Task: estimate the SevenNet-l3i5 (machine-learned potential) result for HFeO2 (space group Cmcm) (initial space group Cmcm).
Answer: cell volume per atom 9 Å³ per atom
Experimentally, it has a volume of 9.26 Å³/atom (diffraction).

Q: What does DFT-PBEsol give for columbium carbide (space group F-43m)?
A: The bulk modulus B_0 is 219 GPa.
Measurements on NbC (Fm-3m) find a bulk modulus of 281 GPa (powder, synchrotron X-ray diffraction in a diamond anvil cell to 38 GPa).

Q: What does EAM (force field) give for CoNi (space group P4/mmm) (under biaxial strain of +1.5% in the (001) plane, other dimensions fixed)?
A: The E_strain is 6.353 meV atom⁻¹ and the average in-plane stress (tensile positive) is 5.951 GPa.

Q: What does DFT (LDA) give for MgZn2O3 (space group Cm) (+0.8% uniaxial strain along [100])?
A: The electron effective mass m* is 0.21 m0.

Q: What does rev-vdW-DF2 give for Ge2As2Te5 (space group P-3m1) (-2% (0001) biaxial strain)?
A: The cell volume per atom is 27 Å³ per atom.

Task: estimate the DFT-PBEsol result for Li4NCl (space group R-3m) (-2% biaxial strain in the (0001) plane).
Answer: unit-cell edge length a 3.540 Å, lattice constant c 19.79 Å, mass density 1.791 g cm⁻³, average nearest-neighbour interatomic distance 2.054 Å, shortest center-to-vertex distance in the Cl coordination polyhedron 2.470 Å and distance from chlorine to the furthest atom in its first coordination sphere 2.470 Å
Experiment gives unstrained Li4NCl (R-3m) a = 3.662, c = 19.772 Å (powder).

Q: What does DFT-PBE give for ZrTiN2 (space group Pmmn)?
A: The unit-cell edge length a is 3.132 Å, the b-axis lattice constant is 4.457 Å, the lattice constant c is 6.268 Å, the mass density is 6.343 g cm⁻³ and the average nearest-neighbour interatomic distance is 2.173 Å.

Task: estimate the DFT (LDA) result for MnFe (space group Pm-3m).
Answer: cell volume per atom 10 Å³ per atom

Q: What does PET-OMAD-S (machine-learned potential) give for CdMgSeTe (space group P4/mmm)?
A: The ΔH_f is -0.7 eV per atom.

Task: estimate the DFT-PBEsol result for Ga4As3Sb (space group Cm).
Answer: theoretical energy gap 0.0 eV
As measured, GaAs0.75Sb0.25 (alloy, F-43m) has a band gap of 1.08 eV (film, 300 K, photoemission).

Q: What does PET-OMat-S+D3(BJ) (machine-learned potential) give for rorisite (CaFCl) (space group P4/nmm)?
A: The cell volume per atom is 17 Å³ per atom.
In the lab, it shows a volume of 17.23 Å³/atom (diffraction).

Task: estimate the DFT-PBE result for Hf2SSe2Te (space group P3m1) (ordering with P3m1 symmetry, 20% of pairs unlike).
Answer: electronic DOS in a window of about ±0.4 eV centered on the Fermi energy 0.174 states/eV per atom